pyrochlore Sn2Ta2O7: theory against experiment

Volume: calculated: vdW-DF-cx 13.63 Å³/atom; LAK 14.03 Å³/atom; PBE0 13.63 Å³/atom; DFT (r2SCAN) 13.65 Å³/atom; r2SCAN+rVV10 13.53 Å³/atom; SCAN 13.56 Å³/atom; rev-vdW-DF2 13.8 Å³/atom; DFT-PBEsol 13.55 Å³/atom; hybrid DFT (HSE06) 13.6 Å³/atom; DFT-PBE 14.01 Å³/atom; r2SCAN+D4 13.59 Å³/atom; r2SCAN0 13.46 Å³/atom; revPBE 14.23 Å³/atom; DFT (LDA) 13.2 Å³/atom | lab: 13.04 Å³/atom (diffraction)
Lattice constant a: calculated: DFT-PBE 10.72 Å; DFT-PBEsol 10.6 Å; vdW-DF2 10.89 Å; DFT (LDA) 10.51 Å; BLYP 10.83 Å; r2SCANh 10.61 Å; r2SCAN0 10.58 Å; PBE0 10.62 Å; rVV10 10.76 Å; rev-vdW-DF2 10.67 Å; revPBE+D3 10.66 Å; SCAN 10.61 Å; hybrid DFT (HSE06) 10.62 Å; DFT (r2SCAN) 10.63 Å | lab: 10.475 Å (pyrochlore, powder); 10.47 Å (diffraction); 10.48 Å (diffraction); 10.57 Å (sukulaite)
Density: calculated: r2SCAN+rVV10 7.93 g/cm³; DFT-PBE 7.659 g/cm³; DFT-PBEsol 7.916 g/cm³; HSEsol 8.05 g/cm³; DFT (r2SCAN) 7.87 g/cm³ | lab: 8.33 g/cm³ (sukulaite, synthetic)